Compound & Symmetry & Case & measured & Method & Remark & Result \\
\hline
lanthanum rhodium zinc silicide La₂Rh₃ZnSi₄ & P4̄m2 & neutral zinc-on-silicon antisite (site 1 of 3), 40-atom cell, from the pure elements & - & SevenNet-0 (machine-learned potential) & - & defect formation energy 0.98 eV \\
strontium hafnium ruthenium oxide Sr₃HfRu₂O₉ & P3̄m1 & - & - & SevenNet-0 (machine-learned potential) & - & elastic stiffness constant C11 217.0 GPa; elastic stiffness constant C12 142.4 GPa; elastic stiffness constant C13 115.5 GPa; elastic stiffness constant C33 215.8 GPa; elastic stiffness constant C44 8.01 GPa; highest phonon frequency at q = 0 for the cell used in the calculation 789.2 cm^-1 \\
γ-MnO₂ & C2/m & - & MnO2 (rutile, P42/mnm): ordered moment = 2.34 μB (for Mn, neutron scattering) & hybrid DFT (HSE06) & not the ground state & largest single-site spin moment (m_max) 2.757 Bohr magnetons \\
MgTiAu₄ intermetallic & P4/mmm & (110) surface plane, 4.8 Å film & - & MS1 & - & theoretical E_gap 0.00 eV \\
Sc₄GeTe₄ & C2/m & (110) surface plane, 15.1 Å film & - & hybrid DFT (HSE06) & - & theoretical smallest direct gap 0.694 eV \\
Ga2AlPAs2 & Imm2 & (010) surface, 11.9 Å film & - & DFT (LDA) & doubtful: it includes the strain energy of another functional's geometry & γ_surf 0.78 J m⁻² \\
calcium iridium indium germanide Ca₂Ir₄InGe₃ & C222 & arsenic substitutional on germanium (5-fold site), 1 in 9 & - & optB88-vdW & - & DOS within ~0.4 eV of E_F 0.402 states/eV per atom \\
BiSO & I4/mmm & - & - & DFT (r2SCAN) & - & ΔE_f -0.88 eV per atom \\
yttrium copper selenide Y₂CuSe & Cmcm & (100) surface plane, 11.6 Å film & - & DFT (r2SCAN) & - & DOS within ~0.2 eV of E_F 0.694 states/eV per atom \\
ScRh₆Ga₅ intermetallic & Cmmm & (010) surface plane, 19.2 Å film & - & DFT (r2SCAN) & - & workfunction 4.95 eV \\
HfTi₂Zn₃ intermetallic & P4/mmm & (101) surface plane, 12.0 Å film & - & HSE12 & - & theoretical E_gap 0.00 eV \\
Ti3VC3 & Cmcm & Ta substituting for Ti (site 2 of 2), 1 in 12 & - & r²SCAN+SOC & doubtful: it includes the strain energy of another functional's geometry & ΔE_sub 0.09 eV \\
Sc₄Ni₂ZnGa intermetallic & R3̄m & (101̄0) surface plane, 3.9 Å film & - & HSEsol & - & theoretical E_gap 0.00 eV \\
monoclinic ScOF & P2₁/c & (010) surface plane, 7.7 Å film & - & DFT (PBEsol) & - & EA 1.15 eV \\
Y5InSe4 & I4/m & (001) surface, 8.7 Å film & - & hybrid DFT (HSE06) & doubtful & theoretical E_gap 0.20 eV \\
Cu2MoBr6 & R-3 & sheet, 1 layer & - & r²SCAN+D3(BJ) & - & average distance from each atom to its closest neighbor 2.369 Å; thickness between the outermost atoms 3.061 Å; a 6.586 Å \\
potassium tantalum niobium oxide K₂TaNbO₆ & Cm & zirconium substitutional on niobium, 1 in 4 & - & r²SCAN+D3(BJ) & doubtful: it includes the strain energy of another functional's geometry & ΔE_sub 0.47 eV \\
magnesium vanadium nitride MgVN₂ & R3̄m & (112̄0) surface plane, 8.7 Å film & - & DFT (r2SCAN) & - & total magnetic moment per atom 0.25 Bohr magnetons per atom \\
Fe₅Pd intermetallic & P2/m & - & - & MACE-MPA-0 (machine-learned potential) & - & compression modulus 177 GPa \\
Pb₆SSe₂Te₃ & P3m1 & - & - & optB86b-vdW & - & theoretical max. energy gap near E_F 0.489 eV; theoretical energy gap between occupied and unoccupied states 0.489 eV \\
In3Al3PSb5 & P3m1 & neutral P-on-Sb antisite (site 2 of 5), 36-atom cell & - & r²SCAN0 & - & theoretical max. energy gap near E_F 1.114 eV; theoretical energy gap between occupied and unoccupied states 1.114 eV \\
NiAsO₂ & P1 & neutral oxygen monovacancy (site 2 of 4), 32-atom cell & - & DFT (r2SCAN) & not the ground state & maximum host-atom displacement Δr_max 0.241 Å \\
ordered LaP₀.₈As₀.₂ & Immm & - & - & r²SCAN+SOC & doubtful: the gap is so narrow that the bands may be crossed or inverted & theoretical E_gap 0.04 eV \\
yttrium manganese platinum silicide Y₂MnPt₃Si₄ & P4̄m2 & magnesium substitutional on manganese, 1 in 4 & - & PET-OMat-S (machine-learned potential) & - & ΔE_sub 0.00 eV \\
Sc4BBrCl4 & C2/m & (010) surface, 7.1 Å film & - & DFT (r2SCAN) & - & average distance from each atom to its closest neighbor 2.397 Å; height difference between the highest and lowest nuclei in the film 6.000 Å; shortest interatomic distance 2.205 Å \\
hafnium tungsten titanium oxide Hf₂WTiO₈ & C2 & - & - & r²SCAN+D3(BJ) & - & DOS within ~0.4 eV of E_F 0.290 states/eV per atom; spin polarization around the Fermi energy 83.74 %; largest single-site spin moment (m_max) 0.882 Bohr magnetons \\
hafnium zirconium titanium telluride HfZrTi₂Te₈ & C2/m & - & - & r²SCAN+D3(BJ) & - & ΔE_f -0.91 eV per atom \\
ruthenium palladium silicide RuPdSi₄ & R3̄m & aluminum substitutional on silicon (4-fold site), 25% Al & - & r²SCAN+rVV10 & - & DOS within ~0.4 eV of E_F 0.458 states/eV per atom \\
Cs₅CuBi₂ intermetallic & R3̄m & - & - & DFT (PBEsol) & - & directional harmonic mean hole mass ⟨1/m_h*⟩⁻¹ 0.750 m_e; Voigt–Reuss–Hill shear modulus 4.46 GPa; aggregate Young's modulus Y (VRH) 12.01 GPa; elastic stiffness constant C11 23.64 GPa; elastic stiffness constant C12 10.34 GPa \\
vanadium molybdenum silicide VMo₄Si₁₀ & I4/mmm & - & - & SevenNet-0 (machine-learned potential) & - & compression modulus 196 GPa \\
Hf3ZrS7Se & Pm & Nb substituting for Hf (site 2 of 3), 1 in 6 & - & r²SCAN+rVV10 & doubtful & ΔE_sub 2.30 eV \\
MgHgZn₂SeS₃ & Cm & - & - & DFT (r2SCAN) & - & directional harmonic mean hole mass ⟨1/m_h*⟩⁻¹ 0.543 m_e; Voigt–Reuss–Hill shear modulus 22.88 GPa; aggregate Young's modulus Y (VRH) 61.29 GPa; alloy formation enthalpy from the Cm parent compounds MgHgZn₂Se₄ and MgHgZn₂S₄ -7.365 meV per atom; ν_VRH 0.339; polycrystalline longitudinal sound velocity 4.399 km/s \\